First-principles data

1. Cd5S3Te2 (Cm), neutral S-on-Cd antisite (site 4 of 5), 30-atom cell, from the pure elements: GGA-PBEsol formation enthalpy 2.32 eV
2. indium monotelluride (I4/mcm), Sc-on-In substitution (4-fold site), 1 of 16 replaced: r²SCAN computed largest spacing between adjacent energy levels near the Fermi level 0.308 eV, computed E_LUMO − E_HOMO 0.308 eV; vs measured: undoped InTe (tetragonal TlSe-type, I4/mcm): band gap = 0.4 eV (77 K, scanning tunnelling spectroscopy)